1. GaTaO4 (C2/m), (001) surface, 12.8 Å film: PBEsol ionization potential 6.96 eV
2. LaO₄P (P6₂22), neutral copper in an interstitial position, 36-atom cell: PBEsol (remark: doubtful) calculated widest gap near the Fermi level 0.775 eV [measured: undoped LaO4P (P21/c): optical gap = 8.0 eV (host exciton creation energy near 10 K)]
3. Pt3Au2, (0001) film, about 12 Å thick ({111} on the underlying cubic axes), with Pd for the outermost Pt: vdW-DF3-opt2 density of states within about 0.2 eV of the Fermi level 0.865 states/eV per atom
4. Si (C2/m), (010) slab, 7.7 Å film, hydrogen-capped: HSE06 electron affinity 2.91 eV
5. Au₃BaBi₃ (P6₃/m), (0001) slab, 12.0 Å film: HSE06 calculated band gap 0.00 eV
6. CuInMgPt (F-43m), (110) slab, 11.2 Å film: HSE06 density of states within about 0.2 eV of the Fermi level 0.293 states/eV per atom
7. Ba₂I₂S (C2/m): r²SCAN+D3(BJ) volume 42.8 Å³/atom
8. ordered chalcopyrite P₂SnZn: SCAN0 calculated widest gap near the Fermi level 2.626 eV, calculated gap between filled and empty levels 2.626 eV [measured: band gap = 1.66 eV (chalcopyrite, at Γ)]
9. BeBr₄Cu₂ (I-42m), (100) slab, 5.6 Å film: r²SCAN+SOC (remark: doubtful: it includes the strain energy of another functional's geometry) surface energy 0.14 J/m2
10. HfSe2 (R-3m): rev-vdW-DF2 bulk modulus 33 GPa
11. ScBiSe (P4/nmm), (110) surface, 5.4 Å film: LDA (remark: doubtful: it includes the strain energy of another functional's geometry) surface energy 0.58 J/m2
12. CaPSY (R3m): r2SCAN volume 23.3 Å³/atom
13. GaI₅Rb₄ (I4): MS-PBEl hole mass (harmonic mean over directions) 2.128 m_e
14. Re₂SSe₂Te (P-1): LAK electron effective mass 1.40 m_e
15. FePtRh₂ (I-4m2), (100) slab, 5.7 Å film: PBEsol+DMFT largest lasting moment of a d shell in the paramagnet 2.924 μB, largest instantaneous moment of a d shell 3.057 μB
16. La2AgCu3 (Fmmm), Au substituting for Ag, 1 in 6: r2SCAN substitution energy -1.19 eV
17. Ca₃O₈V₂ (R-3m): HSE06 onset of strong absorption (10 per μm) 5.487 eV, reflectance at 589 nm 10.64 %, refractive index at 589 nm 1.968, extinction coefficient at 589 nm 0.000, refractive index at 193 nm 1.971, extinction coefficient at 193 nm 0.598 [measured: Ca3O8V2 (R3c): refractive index = 1.89 (single crystal, about 2% Nd)]
18. AsScSr (P4/nmm), (100) slab, 14.9 Å film: PBEsol calculated band gap 0.00 eV
19. Al₂BaPdPt (Cmme), strontium dopant on a barium site, 1 in 6: PBEsol density of states within about 0.4 eV of the Fermi level 0.576 states/eV per atom
20. Al₄AsInPSb₃ (Cm): HSE06 formation energy -0.36 eV/atom
21. Ti2AgAl3 (P3m1), (11-20) surface, 4.4 Å film: PET-OMat-S (machine-learned potential) surface energy 1.28 J/m2
22. Y8CuAu5Zn2 (I4/mmm): r2SCAN density of states within about 0.4 eV of the Fermi level 0.588 states/eV per atom, energy of mixing from Y4Au3Zn and Y4Cu3Zn in the P4/mmm structure -1.837 meV/atom
23. cubic perovskite F₃NiRb, lithium dopant on a nickel site, 1 in 6: r²SCAN+rVV10 (remark: doubtful: the moment doesn't fit the electron count, so bands are partly filled on this k-mesh) net spin moment of the cell 2.825 μB, largest spin moment on one atom 2.041 μB
24. Ba3MoO6 (C2/m), (010) surface, 6.0 Å film: HSE06 ionization potential 5.07 eV
25. Ga₂Y₃Zn (P-3m1): PBEsol density of states within about 0.4 eV of the Fermi level 0.576 states/eV per atom
26. CaZn11 (I41/amd), Ga substituting for Zn (site 3 of 3), 1 in 22: r2SCAN density of states within about 0.4 eV of the Fermi level 0.195 states/eV per atom
27. Br₆CsSbSn (P312), (11-20) slab, 7.4 Å film: N12-SX electron affinity 3.01 eV
28. CGe₇Si₈ (Pmm2): PBEsol density of states within about 0.4 eV of the Fermi level 0.093 states/eV per atom
29. Al₂Ca₂O₅ (Ima2), niobium dopant on a calcium site, 1 in 8: r2SCAN net spin moment of the cell 3 μB
30. InMg₂N (P6₃/mmc): PBEsol bulk modulus 64 GPa
31. MgSnFeF6 (C2), neutral O interstitial, 27-atom cell: HSE06 (remark: doubtful) calculated widest gap near the Fermi level 1.531 eV
32. AlGe₃Sr₂Zn₄ (P-4m2), neutral aluminum on the zinc site (site 1 of 3), 30-atom cell, from the pure elements: BEEF-vdW (remark: doubtful: it includes the strain energy of another functional's geometry) formation energy 0.10 eV